Calculated properties

Q: What does GGA-PBE give for Ni3 Ti1 V2 (P3̄)?
A: The total magnetic moment per atom is 0.00 μB/atom.

Q: What does MACE-MPA-0 (machine-learned potential) give for Cd1 Mn5 Te6 (C2/m) (remark: doubtful: it relaxed to a cell whose proportions differ from the given one's by over 8%; without LO-TO splitting)?
A: The highest optical phonon frequency at Γ is 160 cm⁻¹.

Task: estimate the DFT-LDA result for ordered AlSe₀.₅S₀.₅ (P6̄m2).
Answer: average ε∞ 6.560, long-wavelength index of refraction (isotropic average) 2.561 and double refraction (ne − no) -0.318

Q: What does revTPSS give for Al7GaN4P4 (Pm) (+1.5% shear strain between [010] and [001])?
A: The calculated VBM–CBM gap is 0.00 eV.

Q: What does PBE+D3 give for Ag1 Cu1 In1 (Cm) (+1% (001) biaxial strain)?
A: The DOS within ~0.4 eV of EF is 0.232 states/eV per atom.

Q: What does SevenNet-l3i5 (machine-learned potential) give for Eu1 Pb1 S2 (R3̄m) (-1.5% (0001) biaxial strain)?
A: The energy difference ΔE with respect to the unstrained lattice is 2.831 meV per atom and the mean in-plane stress σ∥ (positive = tensile) is -1.149 GPa.

Task: estimate the DFT-LDA result for Mo1 O3 (Cmcm) (1 GPa).
Answer: volume 11.7 Å³ per atom
Experimentally, Mo1 O3 (Pnma) at ambient pressure has a volume of 12.68 Å³/atom (diffraction).

Q: What does GGA-PBEsol give for Ga1 In2 Sb3 (Imm2)?
A: The E_form is -0.08 eV/atom.

Task: estimate the GGA-PBE result for Hf1 O4 Si1 (R3̄m) (-0.75% (0001) biaxial strain).
Answer: εzz (z normal to the (0001) plane) 0.895 %

Task: estimate the GW (G0W0 from PBE) result for macedonite (PbTiO₃) (+3% (001) biaxial strain).
Answer: calculated VBM–CBM gap 3.10 eV

Task: estimate the r²SCAN result for rhombohedral Sb (R3̄m).
Answer: frequency of the lowest Γ-point optical mode (negative values denote imaginary frequencies) 112.5 cm⁻¹

Task: estimate the GGA-PBE result for CuCrOS (Pm).
Answer: total magnetic moment per atom 0.00 μB/atom

Q: What does GGA-PBE give for O6 Pb1 Sn2 Sr1 (P4/mmm)?
A: The calculated density is 7.485 g/cm^3, the ⟨dNN⟩ is 2.224 angstrom, the unit-cell parameter a is 4.115 angstrom, the c-axis lattice parameter is 8.231 angstrom and the shortest Pb nearest-neighbor distance is 2.910 angstrom.

Task: estimate the r²SCAN result for Cd1 Hg1 S4 Zn2 (P3m1).
Answer: mh* (harmonic average over directions) 0.425 m_0, modulus of rigidity (Hill average) 22.66 GPa, Hill-averaged Young's modulus 61.01 GPa, second-order elastic constant C11 93.02 GPa and second-order elastic constant C12 50.50 GPa

Q: What does PET-OMAD-S (machine-learned potential) give for Al2 Ga2 In1 Sb5 (Cm)?
A: The volume is 29.9 Å³ per atom.

Q: What does GGA-PBEsol give for Bi1 Fe1 V1 (F4̄3m)?
A: The second-order elastic constant C44 is 16.58 GPa, the ν (Hill average) is 0.400, the longitudinal wave velocity of the polycrystalline aggregate is 4.402 km s⁻¹, the polycrystalline transverse sound velocity is 1.797 km s⁻¹ and the Debye temperature from elastic constants is 236.4 K.

Task: estimate the r²SCAN result for Ba1 O3 Ti1 (Amm2) (+3% uniaxial deformation along [010]).
Answer: electron band mass 0.90 m_0
When Ba1 O3 Ti1 (P4mm) is measured, the electron mass is 6.5 m_e (n-type).

Q: What does GGA-PBE give for ordered Al₀.₅Ga₀.₅As (Cm) (remark: doubtful: it includes the strain energy of another functional's geometry)?
A: The E_form is -0.41 eV/atom.

Q: What does Stillinger-Weber (force field) give for a 2D form of ordered W₀.₅Mo₀.₅S₂ (uniaxial ΔL/L0 = +0.75% along the in-plane direction orthogonal to a shortest lattice vector)?
A: The energy difference ΔE with respect to the unstrained lattice is 0.539 meV per atom and the 2D uniaxial stress σ (positive in tension) is 0.814 N/m.

Task: estimate the GGA-PBEsol result for SnPtS4 (Imma) (+3% shear strain between [100] and [010]) (remark: doubtful).
Answer: electron band mass 0.44 m_0

Q: What does GGA-PBEsol give for Hf1 O6 Pb2 Sn1 (P4mm) (33% unlike-species pairs, P4mm ordering)?
A: The volume is 13.9 Å³ per atom.

Task: estimate the r²SCAN+rVV10 result for Cl1 Li1 P1 Y1 (R3m).
Answer: volume 22.1 Å³ per atom

Task: estimate the MACE-MPA-0 (machine-learned potential) result for B2 Mn1 (P6/mmm) ([112̄0], [0001] shear strain component = +4.5%) (remark: not the ground state).
Answer: energy difference ΔE with respect to the unstrained lattice 8.659 meV per atom and shear stress 8.593 GPa

Task: estimate the r²SCAN result for Cu2 P2 Si1 (Pmmm) (5 GPa).
Answer: volume 14.5 Å³ per atom

Task: estimate the DFT-LDA result for ordered CdS₀.₅Te₀.₅ (P4̄m2) (+1% (110) biaxial strain).
Answer: calculated VBM–CBM gap 0.46 eV

Q: What does GGA-PBEsol give for Al2 La1 Ni1 (Cmmm) (+0.75% (001) biaxial strain)?
A: The DOS within ~0.2 eV of EF is 0.793 states/eV per atom, the energy difference ΔE with respect to the unstrained lattice is 1.250 meV per atom and the mean in-plane stress σ∥ (positive = tensile) is 1.278 GPa.

Task: estimate the GGA-PBEsol result for Mg2 O3 Zn1 (C2/m).
Answer: shortest Zn–neighbor distance in the first coordination shell 2.132 angstrom and longest center-to-vertex distance in the Zn coordination polyhedron 2.134 angstrom

Task: estimate the DFT-LDA result for YGaAl2N4 (Cm).
Answer: electron band mass 0.26 m_0

Task: estimate the vdW-DF-cx result for ordered NiGe₀.₅Si₀.₅ (Pmn2₁).
Answer: DOS within ~0.2 eV of EF 0.289 states/eV per atom

Task: estimate the GGA-PBEsol result for a sheet of Mo2SeS3 (+2.4% uniaxial strain along a shortest lattice vector).
Answer: transverse in-plane strain ε_trans -0.569 %

Q: What does PBE+D3 give for ordered In₀.₅Al₀.₅Sb (R3m) ([112̄0], [0001] shear strain component = +4.5%)?
A: The energy difference ΔE with respect to the unstrained lattice is 4.515 meV per atom and the shear stress is 0.983 GPa.

Task: estimate the PBE0 result for Bi1 S2 Sb3 Te4 (Cm).
Answer: calculated VBM–CBM gap 0.76 eV